[GW (G₀W₀@r2SCAN)] alpha-P₄S₅, start: r²SCAN: theoretical band gap = 3.8 eV
[DFT-PBEsol] Cr3AlC2 MAX phase [P63/mmc]: theoretical band gap = 0.0 eV
[DFT-PBEsol] CsCl-type RuSi: theoretical band gap = 0.0 eV; vs expt.: RuSi (P213): band gap 0.26 eV (electrical transport)
[DFT-r2SCAN] LaCu₃O₄ [Pm3̄n, No. 223]: theoretical band gap = 0.0 eV